Simulation summary

Cs2SiS3 (C2/m), -2.25% uniaxial strain along [010] by r2SCAN => calculated E_gap 3.38 eV
MoGaAs (P4/nmm) by PET-OMat-S (machine-learned potential) => c44 75.62 GPa, Poisson's ratio (Hill) 0.266, polycrystalline longitudinal sound velocity 5.490 km/s, vt (polycrystal) 3.102 km/s, Debye characteristic temperature from elastic data 406.8 K
NbMo2Si6 (C222), +1% biaxial strain in the (001) plane by PBEsol (remark: without LO-TO splitting) => highest-frequency Γ mode without LO–TO splitting 423 1/cm
ZrNbSi (Ima2) by HSE03+SOC => calculated E_gap 0.00 eV
Sc₂Au₃In₂ (R3̄m, rhombohedral) by N12 => near-Fermi-level density of states (DOS, window half-width ≈ 0.2 eV) 0.576 states/eV per atom
PdMn₈ (I4/mmm, tetragonal) by r2SCAN (remark: doubtful: a missing or small moment may come from starting with too little spin, or none) => min. optical phonon freq. at Γ (imag. as negative) 120.8 1/cm
W2RuAl3 (P63/mmc) by r2SCAN => volume per atom 14.3 Å³/atom
Y₂Se₃ (P3̄m1, trigonal) by LC-ωPBE => calculated min. direct gap 6.736 eV
ZrS₂ (R3̄m, rhombohedral) by r²SCAN+D3(BJ) => volume per atom 22.9 Å³/atom
Pd₅In (Cmmm, orthorhombic) by HSE06 => calculated E_gap 0.00 eV
MgGa2SnN4 (Pmm2) by LDA => formation energy -0.60 eV/atom
9R perovskite BaSiO₃ by r2SCAN => static relative permittivity 23.5; vs expt.: BaSiO3 (P212121): static permittivity = 11.1 (polycrystal, 92.4% dense, Hakki-Coleman resonator)